MgTe (F-43m): theory against experiment

Band gap: calculated: GW (G₀W₀@PBE) 3.58 eV; evGW0@r2SCAN 3.96 eV; DFT (r2SCAN) 3.10 eV; PBE0 3.80 eV; hybrid DFT (HSE06) 3.26 eV; TM 2.78 eV; GW (G₀W₀@LDA) 3.59 eV; DFT-LDA 2.38 eV; mBJ 3.48 eV; DFT (PBEsol) 2.35 eV; B3LYP 3.67 eV; DFT (PBE) 2.33 eV; rMS-RPBEl 2.92 eV; r2SCANh 3.62 eV | experiment: 3.5 eV (quoted in the Experimental column of Table 1); 3.6 eV; 3.4 eV (zincblende, direct, low temperature); 3.67 eV (2 K)
Lattice constant a: calculated: DFT-LDA 6.382 Å; DFT (r2SCAN) 6.462 Å; hybrid DFT (HSE06) 6.463 Å; DFT (PBEsol) 6.44 Å; HSE06+D3 6.42 Å; DFT (PBE) 6.508 Å | experiment: 6.42 Å (zincblende)